{"formula": "Ga2InTeSe2", "sg": "P3m1", "case": "substitutional S impurity at the Te site (site 2 of 2), 1 out of 8", "xc": "r²SCAN", "remark": "doubtful: it includes the strain energy of another functional's geometry", "substitution energy [eV]": -0.6}
{"formula": "MgSr5", "sg": "P-62m", "xc": "TM", "remark": "doubtful: it includes the strain energy of another functional's geometry", "formation energy [eV per atom]": 0.1}
{"formula": "Ga2InAu4", "case": "(10-11)-oriented film, ≈11-Å-thick layer with the outermost Ga substituted by Al, indices in the ordered crystal's lattice basis", "xc": "HSE06", "work function [eV]": 4.4}
{"formula": "strontium zirconate (SrZrO3)", "sg": "Pmc21", "xc": "r²SCAN", "median energy of the optical transitions [eV]": 8.914}
{"formula": "Pt2CoZr", "case": "(100)-oriented film, ~8 Å thick ({110} of the parent tetragonal lattice), outermost Co replaced by Ir", "xc": "PBEsol+DMFT", "largest lasting moment of a d shell in the paramagnet [μB]": 0.765, "largest instantaneous moment of a d shell [μB]": 1.593, "mass enhancement of the quasiparticles": 1.491}
{"formula": "Al3CuCo2", "sg": "P4/mmm", "case": "(110)-oriented surface, 8.0 Å slab", "xc": "GGA-PBEsol", "work function [eV]": 4.8}
{"formula": "ZrTiN2", "sg": "P4mm", "case": "P substituting for N (site 3 of 6), 1 in 24", "xc": "r2SCAN+SOC", "density of states within about 0.4 eV of the Fermi level [states/eV per atom]": 0.401}
{"formula": "Mg2MnNi3", "sg": "P63/mmc", "case": "neutral Mn vacancy, 36-atom cell, from the pure elements", "xc": "PET-OMat-S (machine-learned potential)", "formation energy [eV]": 1.4}
{"formula": "D1a Ni4W", "experimental value": "volume 11.67 Å³/atom (diffraction)", "xc": "r²SCAN", "volume [Å³ per atom]": 11}
{"formula": "Ni2SrP2", "sg": "I4/mmm", "experimental value": "Ni2SrP2 (phase not stated): band gap 0 eV (a metal, no gap)", "xc": "r2SCAN-L", "theoretical band gap [eV]": 0.0}
{"formula": "RhIrLa2Mg4", "sg": "Amm2", "xc": "GGA-PBEsol", "bulk modulus [GPa]": 63}
{"formula": "potassium tetrachloroferrate(III) (KFeCl4)", "sg": "P21/c", "case": "(001)-oriented surface, 14.6 Å slab", "xc": "r2SCAN+rVV10", "ionization potential [eV]": 7.7}